DFT results

We ran r²SCAN on ε-HfH2 and found that its electron phonon coupling lambda is 0.23, its three lowest branches share of lambda is 83 %, its superconducting temperature is 0.00 K, its superconducting temperature anisotropic is 0.00 K, its Sommerfeld coefficient with phonon enhancement is 1.3 mJ/(K² mol of formula units) and its states of both spins at Fermi level is 0.15 per eV per atom. When hole transport in monoclinic C14H16N14Zn in C2/m is calculated with r2SCAN + spin-orbit coupling (remark: The holes are so heavy that they may hop rather than move in bands, which the calculation assumes), the Seebeck coefficient at 300 K (doping 1e+18 per cm³) is 720 μV/K, the Seebeck coefficient at 300 K (doping 1e+19 per cm³) is 522 μV/K, the Seebeck coefficient at 300 K (doping 1e+20 per cm³) is 322 μV/K and the Seebeck coefficient at 300 K (doping 1e+21 per cm³) is 113 μV/K. We ran r2SCAN + spin-orbit coupling on electrons in ZrMo2O8 in C2/c and found that its Seebeck coefficient at 300 K (doping 1e+18 per cm³) is -585 μV/K, its Seebeck coefficient at 300 K (doping 1e+19 per cm³) is -388 μV/K, its Seebeck coefficient at 300 K (doping 1e+20 per cm³) is -204 μV/K and its Seebeck coefficient at 300 K (doping 1e+21 per cm³) is -75 μV/K. When orthorhombic Bi2 Co1 O7 S1 in Pbcm is calculated with r2SCAN+U+rVV10, the volume is 14 Å³/atom. When Bi2 Co1 O7 S1 (Pbcm) is measured, the volume is 13.82 Å³/atom (diffraction). When orthorhombic Si1 Te1 in Cmc21 is calculated with r2SCAN + spin-orbit coupling (remark: The undoped crystal's own electrons and holes change the coefficient by 10 μV/K or more up to 10¹⁸ per cm³ at 600 K and up to 10¹⁹ at 900 K, and the second set's often at heavier doping and lower temperature too. Those values, of which some even have their sign reversed, hang on the gap, and on giving electrons and holes the same relaxation time. r2SCAN usually makes a gap too narrow. HSE06 gives these bands a gap of 0.91 eV), the undoped conductivity over relaxation time (a, 300 K) is 1.4e-05 ×10¹⁸ per Ω m s, the undoped conductivity over relaxation time (a, 600 K) is 0.017 ×10¹⁸ per Ω m s, the undoped conductivity over relaxation time (a, 900 K) is 0.22 ×10¹⁸ per Ω m s, the undoped conductivity over relaxation time (b, 300 K) is 1.8e-05 ×10¹⁸ per Ω m s, the undoped conductivity over relaxation time (b, 600 K) is 0.018 ×10¹⁸ per Ω m s and the undoped conductivity over relaxation time (b, 900 K) is 0.22 ×10¹⁸ per Ω m s. We ran r²SCAN on cubic Ba2 H6 Ru1 in Fm-3m and found that its energy above hull is 0.0 meV/atom, its cohesive energy is 3.38 eV/atom and its density is 4.89 g/cm³. We ran r2SCAN + spin-orbit coupling on rhombohedral O3 S1 Y3 in R-3 (remark: The undoped crystal's own electrons and holes change the coefficient by 10 μV/K or more up to 10¹⁸ per cm³ at 600 K and up to 10¹⁹ at 900 K, and the second set's often at heavier doping and lower temperature too. Those values, of which some even have their sign reversed, hang on the gap, and on giving electrons and holes the same relaxation time. r2SCAN usually makes a gap too narrow. HSE06 gives these bands a gap of 1.39 eV) and found that its undoped Seebeck coefficient with scattering by density of states (600 K) is -746 μV/K and its undoped Seebeck coefficient with scattering by density of states (900 K) is -498 μV/K. We ran r²SCAN on olivine-type Mg2SnS4 (T/K = 600) and found that its lattice thermal conductivity is 1.5 W/(m K), its isotopically pure lattice thermal conductivity is 1.5 W/(m K), its lattice thermal conductivity in 100 nm grains is 1.2 W/(m K), its lattice thermal diffusivity is 0.80 mm²/s, its isochoric heat capacity is 1.84 MJ/(m³ K) and its heat capacity weighted anharmonic linewidth percent of frequency is 5.4. We ran r2SCAN + spin-orbit coupling on monoclinic S3 Zr1 in P21/m and found that its undoped carriers of each sign (900 K) is 3.4e+16 per cm³. We ran r2SCAN+U on perovskite SmMnO3 (T/K = 300) and found that its frequency below which heat is carried (50%) is 66 cm-1 and its frequency below which heat is carried (90%) is 292 cm-1. When monoclinic S2 Zr1 in P21/m (T/K = 300) is calculated with r²SCAN, the cubic forces at classical thermal displacements percent of harmonic is 16, the four phonon percent of heat carrying phonons scattering is 4 and the tunnelling percent of conductivity is 1. We ran r2SCAN and HSE06 on monoclinic Cu1 Ge1 O6 Te1 in C2/c and found that its strongest infrared line is 556 cm-1, its strongest infrared line's intensity is 1170 km/mol, its total infrared intensity is 5866 km/mol and its highest polar longitudinal frequency is 764 cm-1. We ran r2SCAN and r2SCAN+rVV10 on ZnAl2Te4 in I-4 and found that its highest polar longitudinal frequency is 338 cm-1. When tetragonal Cl2 Zn1 in P42/nmc (T/K = 300) is calculated with r2SCAN+rVV10, the frequency below which heat is carried in 100 nm grains (50%) is 60 cm-1 and the frequency below which heat is carried in 100 nm grains (90%) is 106 cm-1. We ran r²SCAN on AgGaAl4S8 in P-42m and found that its vibrational free energy (50 K) is 48 meV/atom, its vibrational free energy (100 K) is 45 meV/atom, its vibrational free energy (200 K) is 32 meV/atom, its vibrational free energy (298 K) is 9 meV/atom, its vibrational free energy (600 K) is -100 meV/atom and its vibrational free energy (1000 K) is -302 meV/atom. When Ho2SiO4Se in Pbcm (at 600 K) is calculated with r²SCAN, the median free path (heat carriers) is 6.8 nm, the median speed (heat carriers) is 2.2 km/s and the median lifetime (heat carriers) is 3.3 ps. We ran HSE06 + spin-orbit coupling on electrons in the conduction band of cubic I6 Rb2 Sn1 in Fm-3m and found that its Seebeck coefficient at 600 K (doping 1e+18 per cm³) is -402 μV/K, its Seebeck coefficient at 600 K (doping 1e+19 per cm³) is -223 μV/K and its Seebeck coefficient at 600 K (doping 1e+20 per cm³) is -79 μV/K. When electrons in the conduction band of triclinic As3 Ca1 in P-1 is calculated with r2SCAN + spin-orbit coupling (remark: The undoped crystal's own electrons and holes change the coefficient by 10 μV/K or more up to 10¹⁹ per cm³ at 300 K, up to 10²⁰ at 600 K and up to 10²⁰ at 900 K, and the second set's often at heavier doping and lower temperature too. Those values, of which some even have their sign reversed, hang on the overlap, and on giving electrons and holes the same relaxation time. r2SCAN can close a real gap), the Seebeck coefficient at 600 K (doping 1e+18 per cm³) is -3 μV/K, the Seebeck coefficient at 600 K (doping 1e+19 per cm³) is -23 μV/K and the Seebeck coefficient at 600 K (doping 1e+20 per cm³) is -95 μV/K. When orthorhombic Ag1 Ba4 Cu1 O6 in Cmcm (T/K = 600) is calculated with r²SCAN, the frequency below which heat is carried in 100 nm grains (50%) is 49 cm-1 and the frequency below which heat is carried in 100 nm grains (90%) is 209 cm-1. We ran r2SCAN+rVV10 and r2SCAN on tetragonal Mg1 Se4 Sn1 Zn1 in I-4 (remark: signs depend on the cell's orientation) and found that its piezoelectric strain coefficient (d14) is 6.7 pC/N, its piezoelectric strain coefficient (d15) is 2.3 pC/N, its piezoelectric strain coefficient (d31) is 0.9 pC/N and its piezoelectric strain coefficient (d36) is 6.1 pC/N. When monoclinic K4Mo2O6S2·3H2O in C2/c is calculated with r²SCAN, the rms displacement at 298 K (O, a) is 0.176 Å, the rms displacement at 298 K (O, b) is 0.177 Å, the rms displacement at 298 K (O, c) is 0.180 Å, the rms displacement at 298 K (H, a) is 0.214 Å, the rms displacement at 298 K (H, b) is 0.217 Å and the rms displacement at 298 K (H, c) is 0.220 Å. We ran r²SCAN on C2H3InO5 in I-42d and found that its powder d is 0.09 pm/V, its largest d with pump and harmonic polarised alike is 0.12 pm/V and its Miller ratio is 0.020 pm/V. When Rb2PtTe2 in Immm is calculated with r2SCAN + spin-orbit coupling (remark: The undoped crystal's own electrons and holes change the coefficient by 10 μV/K or more up to 10¹⁹ per cm³ at 900 K, and the second set's often at heavier doping and lower temperature too. Those values hang on the gap, and on giving electrons and holes the same relaxation time. r2SCAN usually makes a gap too narrow. HSE06 gives these bands a gap of 1.57 eV), the undoped conductivity over relaxation time (600 K) is 0.00053 ×10¹⁸ per Ω m s and the undoped conductivity over relaxation time (900 K) is 0.033 ×10¹⁸ per Ω m s. When electrons in the conduction band of orthorhombic Al2 Ba2 O5 in Imma is calculated with HSE06 + spin-orbit coupling, the Seebeck coefficient at 600 K (doping 1e+18 per cm³) is -485 μV/K, the Seebeck coefficient at 600 K (doping 1e+19 per cm³) is -290 μV/K and the Seebeck coefficient at 600 K (doping 1e+20 per cm³) is -119 μV/K.